According to r²SCAN+D3(BJ), ordered W0.75Mo0.25S0.75Se1.25 [P3m1] has a lattice parameter a of 3.248 angstrom and a unit cell dimension c of 25.62 angstrom.
According to EAM (force field), a (100)-oriented Ta2Ni3 surface [P4/nmm] (9.4 Å thick film) has a surface formation energy of 2.2 J/m^2.
According to DFT-HSE06, Cr4Ga [I4/m] has a density of states within about 0.2 eV of the Fermi energy of 0.478 states/eV per atom.
According to r²SCAN+SOC, a Na_Ca center (6-fold site) in Ca3Cu2 [P4/mbm] (1 out of 18) (remark: doubtful: it includes the strain energy of another functional's geometry) has an energy of substitution of 0.7 eV.
According to DFT-HSE06, a neutral Ag vacancy (site 6 of 7) in Pt5Ag7 [Pm] (36-atom cell, Ag-rich) (remark: doubtful: it includes the strain energy of another functional's geometry) has an energy of formation of 1.2 eV.
According to r²SCAN-L, a neutral V_Pd center in PdHF6 [C2/m] (32-atom host supercell) has a density of states within about 0.4 eV of the Fermi energy of 0.889 states/eV per atom.
According to HSE12s, Fe4Co3Ni9 [P-4m2] (remark: doubtful: the cell isn't fully relaxed) has a density of states within about 0.4 eV of the Fermi energy of 0.345 states/eV per atom, a degree of spin polarisation around E_F of -39.61 % and a maximum site-projected spin moment of 3.708 μB.
At the optB86b-vdW level, MnNi3Te3Se [R3m] (remark: doubtful: it includes the strain energy of another functional's geometry) shows a mixing energy relative to MnNi3Se4 and MnNi3Te4 in the P-43m structure of -5.598 meV per atom.
At the optB88-vdW level, a Bi_Zr center (13-fold site) in Zr6ZnN [P-1] (1 out of 18) shows a density of states within about 0.4 eV of the Fermi energy of 0.818 states/eV per atom.
At the TPSSh level, a Si_C center in beta-CdC2O4 (8.33% Si-doped) shows a theoretical largest eigenvalue gap in the neighborhood of the Fermi level of 3.645 eV and a theoretical E_gap (HOMO-LUMO) of 3.645 eV.
At the MS0 level, a (010)-oriented PtPdIn surface [C2/m] (8.2 Å thick film) (remark: doubtful: it includes the strain energy of another functional's geometry) shows a surface formation energy of 1.5 J/m^2.
At the DFT-PBEsol level, a neutral As vacancy (site 3 of 3) in In3GaP2As2 [P-4m2] (32-atom cell, from the pure elements) shows an energy of formation of 2.2 eV.
At the r²SCAN+rVV10 level, KHO [P21/c] shows an average volume per atom of 13 A^3/atom. Experimentally, KHO (P21/c) has a volume of 14.04 Å³/atom (diffraction).
According to DFT-r2SCAN, Au4Ag5InSn2 [P3m1] has a lattice parameter a of 3.071 angstrom and a unit cell dimension c of 28.37 angstrom.
At the r²SCAN+D3(BJ) level, a 2D form of 1T-TaS2 (5 layers thick) shows an energy of cleavage of 0.5 J/m^2.
At the DFT (LDA) level, a (10-11)-oriented hexagonal TiB2 surface (10.1 Å thick film) shows a density of states within about 0.2 eV of the Fermi energy of 0.317 states/eV per atom.
According to DFT (LDA), a (100)-oriented ScFe4P2 surface [P4_2/mnm] (10.2 Å thick film) (remark: doubtful: it includes the strain energy of another functional's geometry) has a surface formation energy of 3.0 J/m^2.
At the r²SCAN+SOC level, a (111)-oriented Ti6In2N surface [Fm-3m] (4.8 Å thick film) (remark: doubtful: it includes the strain energy of another functional's geometry) shows a surface formation energy of 1.8 J/m^2.
At the DFT-r2SCAN level, an In_Nb center in rock-salt NbC [Fm-3m] (1 out of 16) shows a density of states within about 0.4 eV of the Fermi energy of 0.355 states/eV per atom.
According to PET-OMat-S (machine-learned potential), a Ta_Hf center in HfZrTiTe6 [P3m1] (1 out of 4) (remark: doubtful: it includes the strain energy of another functional's geometry) has an energy of substitution of 1.5 eV.
At the r²SCAN+SOC level, Cs2CaSe2 [Ibam] shows a hole eff. mass (directional harmonic avg.) of 1.226 m₀.
At the optB88-vdW level, Ca2PtAu [P4/mmm] shows a theoretical VBM–CBM gap of 0.0 eV.
According to DFT-r2SCAN, Hf3Ti4C2N5 [R3m] has a lattice parameter a of 3.120 angstrom and a unit cell dimension c of 53.13 angstrom.
According to PET-OMat-S (machine-learned potential), ordered Mg0.5Hg4.5BeS3Te3 [Cm] has a bulk modulus B of 42 GPa.
At the HISS level, a (100)-oriented InMnF3 surface [C2/m] (10.8 Å thick film) (remark: not the ground state) shows a theoretical VBM–CBM gap of 3.5 eV.
According to DFT-PBEsol, the (110) surface of LaPSe [Pnma] (10.3 Å film) has an ionization potential (IP) of 3.8 eV.
At the vdW-DF2 level, a Hf_Sn center in Sr2SnO4 [Cmce] (1 out of 4) (remark: doubtful: it includes the strain energy of another functional's geometry) shows an energy of substitution of -6.7 eV.
According to DFT-r2SCAN, a (10-10)-oriented CsIBr2 surface [R-3m] (7.4 Å thick film) has a theoretical min. direct gap of 2.122 eV.
At the HSE12s level, β-MoGe2 [I4/mmm] shows a density of states within about 0.4 eV of the Fermi energy of 0.103 states/eV per atom.
At the optB86b-vdW level, Ti6Cu4In3Pb3 [Amm2] shows a density of states within about 0.4 eV of the Fermi energy of 0.768 states/eV per atom.
At the DFT-r2SCAN level, a neutral Mg_Cu center in Mg7CuO8 [P4/mmm] (64-atom host supercell) shows a density of states within about 0.4 eV of the Fermi energy of 0.147 states/eV per atom.
According to BLYP, a film, in (110) orientation, of Ti3W2Zn (approx. thickness 9 Å, V instead of the outermost Ti) has a magnetic moment of 0.1 μB per atom.